Calculated properties

ErHPo (P-6m2) by r²SCAN => mean atomic volume 20.1 Å3/atom
GdS$_{2}$ (P2$_{1}$/c) by r2SCAN+rVV10 => mean atomic volume 20.4 Å3/atom
K2NiF4-type Ba$_{2}$RuO$_{4}$ (I4/mmm) by r²SCAN => mean atomic volume 15.3 Å3/atom
La$_{4}$P$_{3}$Br (Cmmm) by r²SCAN => mean atomic volume 28.1 Å3/atom
LiScF4 (I41/a) by r²SCAN => mean atomic volume 10.3 Å3/atom
Fe7Rh (Im-3m) by r²SCAN => mean atomic volume 12.2 Å3/atom
PdVO$_{4}$ (I4$_{1}$md) by r²SCAN => mean atomic volume 10.2 Å3/atom
BaCeN$_{2}$ (P6$_{3}$/mmc) by r2SCAN+rVV10 => mean atomic volume 18.2 Å3/atom
(N2Se2S)(CF3SO3) (P21/c) by HSE06+D3 => mean atomic volume 15.5 Å3/atom [experiment: volume 15.96 Å³/atom (diffraction)]
CH$_{2}$ON$_{4}$ (P4$_{1}$2$_{1}$2) by r2SCAN+rVV10 => mean atomic volume 9.9 Å3/atom [experiment: volume 10.51 Å³/atom (296 K, diffraction)]
Tm$_{13}$In$_{2}$ (P$\bar{1}$) by r2SCAN+rVV10 => mean atomic volume 28.5 Å3/atom
W$_{17}$O$_{47}$ (P2/m) by r²SCAN => mean atomic volume 13.4 Å3/atom [experiment: volume 13.41 Å³/atom (diffraction)]
Sr$_{2}$Sb$_{2}$O$_{7}$ weberite by HSEsol => mean atomic volume 13.3 Å3/atom
Zr$_{5}$Te$_{6}$ (P$\bar{3}$m1) by GGA-PBEsol => mean atomic volume 25.0 Å3/atom
Sr2Ca2Bi2O (I4/mmm) by HSE => mean atomic volume 28.8 Å3/atom
Tc$_{8}$Co (I4/mmm) by r²SCAN => mean atomic volume 14.1 Å3/atom